DFT results

monoclinic ordered Sr0.5Ca0.5Si0.75Ge0.25N (space group Pm, #6) by PBEsol -> volume per atom 16.0 A^3/atom
rhombohedral CoPd2PtS6 (space group R-3, #148) by HSE06 -> volume per atom 17.1 A^3/atom
LaScAl2O6 (space group P-3m1) by PBEsol -> volume per atom 11.8 A^3/atom
monoclinic GaSbSe (space group Cm, #8) by r2SCAN+rVV10 -> volume per atom 29.4 A^3/atom
orthorhombic Cu3TeF8 (space group C222, #21) by PBEsol -> volume per atom 15.1 A^3/atom
monoclinic As4Te5 (space group P2_1/m, #11) by HSE06+D3 -> volume per atom 33.3 A^3/atom
orthorhombic PdSn3 (space group Cmce, #64), -0.5% (001) biaxial strain by SevenNet-0 (machine-learned potential) -> volume per atom 23.7 A^3/atom [experimental value: unstrained PdSn3 (Cmce): volume = 22.45 Å³/atom (diffraction)]
monoclinic CF4 (space group C2/c, #15), 8 GPa by PET-OMat-S+D3(BJ) (machine-learned potential) -> volume per atom 9.6 A^3/atom
monoclinic C18H16S2 (space group P2_1/c, #14) by HSE06+D3(BJ) -> volume per atom 9.9 A^3/atom [experimental value: volume = 10.58 Å³/atom (300 K, diffraction)]
monoclinic Ca2Co2N3 (space group C2/m, #12), 15 GPa by PET-OMat-S (machine-learned potential) -> volume per atom 11.4 A^3/atom
rhombohedral Bi2S2Se (space group R3m, #160) by vdW-DF -> volume per atom 30.3 A^3/atom
Cu4Ag (space group I4/m) by r2SCAN -> volume per atom 12.7 A^3/atom
orthorhombic VSn2 (space group Fddd, #70) by PET-OMat-S (machine-learned potential) -> volume per atom 20.5 A^3/atom [experimental value: volume = 20.24 Å³/atom (diffraction)]
rhombohedral Pd2CuSn4 (space group R-3m, #166), +3% (11-20) biaxial strain by HSE06 -> volume per atom 21.3 A^3/atom
monoclinic Ag2ZnSiS2Te2 (space group Cm, #8) by r2SCAN -> volume per atom 24.8 A^3/atom
monoclinic C26H12Br4GaS14 (space group P2_1/m, #11), +0.8% (001) biaxial strain by rVV10 -> volume per atom 15.9 A^3/atom [experimental value: unstrained C26H12Br4GaS14 (P21/m): volume = 16.26 Å³/atom (298 K, diffraction)]
orthorhombic In6AlPSb6 (space group Imm2, #44) by r2SCAN -> volume per atom 32.8 A^3/atom
orthorhombic Sc3CuO (space group Cmcm, #63) by r2SCAN -> volume per atom 16.2 A^3/atom
monoclinic SrSe2 (space group C2/c, #15) by Hartree-Fock -> volume per atom 33.1 A^3/atom
tetragonal YNb2Al4 (space group I4/mmm, #139) by MACE-MPA-0 (machine-learned potential) -> volume per atom 18.6 A^3/atom
tetragonal AuInGa4Se8 (space group P-42m, #111) by PBEsol -> volume per atom 24.7 A^3/atom
monoclinic CuCdAlS3 (space group Cm, #8) by PBEsol -> volume per atom 20.1 A^3/atom
triclinic ordered Ga0.5Al0.5BAs2 (space group P1, #1) by HSE06 -> volume per atom 18.1 A^3/atom
rhombohedral Zr2TiS3Se3 (space group R3, #146), +1% [11-20] uniaxial strain by HSE06+D3 -> volume per atom 23.5 A^3/atom